Computed values

Crystal, Space group, Case, expt., Theory, Remark, Result
cubic intermetallic RhAl3, "Pm-3n, no. 223", -, -, LAK, -, DOS near E_F (about ±0.2 eV) 0.155 states/eV per atom
tetragonal cobalt zirconium germanide Co2ZrGe2, "I4/mmm, no. 139", +1.6% biaxial strain parallel to (110), -, r2SCAN-L, -, DOS near E_F (about ±0.2 eV) 0.615 states/eV per atom
β-FeB, Pnma, -, "ordered moment = 1.1 μB (for Fe, 4 K, magnetisation)", r2SCAN+rVV10, -, DOS near E_F (about ±0.2 eV) 0.528 states/eV per atom; near-E_F spin polarization -44.07 %; highest spin moment of any atom 2.154 Bohr magnetons
tetragonal intermetallic TiRh2Li, "P4/mmm, no. 123", -, -, HSEsol, -, DOS near E_F (about ±0.2 eV) 0.317 states/eV per atom; Fermi-surface average of v_F 7.099 10⁵ m/s; modulus of rigidity (Hill average) 75.00 GPa; aggregate Young's modulus Y (VRH) 195.1 GPa; elastic stiffness c11 296.1 GPa; elastic stiffness c12 136.5 GPa
tetragonal intermetallic Pt2AuAg3, "P4/mmm, no. 123", at a pressure of 3 GPa, -, HSE06 hybrid DFT, -, DOS near E_F (about ±0.2 eV) 0.289 states/eV per atom
cubic intermetallic Cd2Y, "Fd-3m, no. 227", fixed Mg2Y cell, -, HISS+SOC, -, DOS near E_F (about ±0.2 eV) 0.587 states/eV per atom
rhombohedral lanthanum scandium selenide LaScSe2, "R3m, no. 160", fixed YScSe2 cell, -, WC, -, DOS near E_F (about ±0.2 eV) 0.390 states/eV per atom; Fermi-surface average of v_F 3.429 10⁵ m/s
TiAg2, Cmcm, -, -, DFT (PBEsol), not the ground state, DOS near E_F (about ±0.2 eV) 0.495 states/eV per atom; near-E_F spin polarization 20.70 %; highest spin moment of any atom 0.509 Bohr magnetons; energy relative to the P4/nmm phase 37.15 meV per atom
cubic intermetallic CrMn2Ga, "Fm-3m, no. 225", -1.2% biaxial strain parallel to (001), -, SOGGA, doubtful, DOS near E_F (about ±0.2 eV) 0.777 states/eV per atom; Fermi-surface average of v_F 2.247 10⁵ m/s; near-E_F spin polarization -72.71 %; highest spin moment of any atom 0.925 Bohr magnetons; E_strained − E_unstrained 3.132 meV per atom; direction-averaged in-plane stress σ_ip (positive for tension) -3.580 GPa
W2Cu3Zn, P4/mmm, -, -, r2SCAN meta-GGA, -, "DOS near E_F (about ±0.2 eV) 0.440 states/eV per atom; ħω_p (directional average) 6.117 eV; ω_p (basal plane) 6.904 eV; intraband plasma energy for polarisation parallel to the c axis 4.114 eV; bulk resistivity × MFP, basal plane 7.970 10⁻¹⁶ Ω m²"
AuPdCuSn, I-4m2, -, -, LDA (VWN), -, DOS near E_F (about ±0.2 eV) 0.394 states/eV per atom; Fermi-surface average of v_F 8.835 10⁵ m/s
trigonal intermetallic Co3PtNi2, "P3m1, no. 156", -, -, PBEsol+SOC, -, DOS near E_F (about ±0.2 eV) 1.132 states/eV per atom; highest spin moment of any atom 1.786 Bohr magnetons; largest orbital moment magnitude on any atom 0.086 Bohr magnetons
Ti6As, P-31m, -, -, r2SCAN meta-GGA, -, DOS near E_F (about ±0.2 eV) 0.549 states/eV per atom
orthorhombic intermetallic V2Co, "Fmmm, no. 69", -, -, r2SCAN meta-GGA, -, DOS near E_F (about ±0.2 eV) 1.272 states/eV per atom; Fermi-surface average of v_F 2.851 10⁵ m/s
Ti3NbMoSi3, P4mm, -, -, HSE12s, -, DOS near E_F (about ±0.2 eV) 0.474 states/eV per atom
cubic rubidium radium fluoride RbRaF6, "Pm-3, no. 200", -, -, DFT (PBEsol), -, DOS near E_F (about ±0.2 eV) 1.383 states/eV per atom; modulus of rigidity (Hill average) 12.74 GPa; aggregate Young's modulus Y (VRH) 33.37 GPa; elastic stiffness c11 44.62 GPa; elastic stiffness c12 21.59 GPa; elastic stiffness c44 13.62 GPa
cubic intermetallic TaRuRhGa, "F-43m, no. 216", -, -, TPSS, -, DOS near E_F (about ±0.2 eV) 0.959 states/eV per atom; Fermi-surface average of v_F 2.442 10⁵ m/s
orthorhombic intermetallic La2CuAl, "Pmm2, no. 25", -, -, rev-vdW-DF2, -, DOS near E_F (about ±0.2 eV) 0.695 states/eV per atom; Fermi-surface average of v_F 3.124 10⁵ m/s
orthorhombic intermetallic ZrCu2Ni2Ga, "Imm2, no. 44", "under biaxial strain of +1% in the (001) plane, other dimensions fixed", -, r2SCAN+SOC, -, DOS near E_F (about ±0.2 eV) 0.703 states/eV per atom
orthorhombic silver tin telluride AgSn2Te3, "Immm, no. 71", uniaxial [010] strain of +3%, -, r2SCAN+rVV10, -, DOS near E_F (about ±0.2 eV) 0.378 states/eV per atom
tetragonal intermetallic TiTa2, "I4/mmm, no. 139", fixed TiV2 cell, -, WC, -, DOS near E_F (about ±0.2 eV) 1.532 states/eV per atom; Fermi-surface average of v_F 4.133 10⁵ m/s
cubic Sc4PSe3, "Pm-3m, no. 221", "under biaxial strain of +2% in the (111) plane, other dimensions fixed", -, WC, -, DOS near E_F (about ±0.2 eV) 0.499 states/eV per atom; E_strained − E_unstrained 9.622 meV per atom; direction-averaged in-plane stress σ_ip (positive for tension) 3.951 GPa
tetragonal titanium niobium nitride TiNb2N, "P4/nmm, no. 129", -, -, r2SCAN meta-GGA, -, DOS near E_F (about ±0.2 eV) 0.696 states/eV per atom
tetragonal intermetallic Ti4NiAl, "I422, no. 97", -, -, r2SCAN+rVV10, -, DOS near E_F (about ±0.2 eV) 1.331 states/eV per atom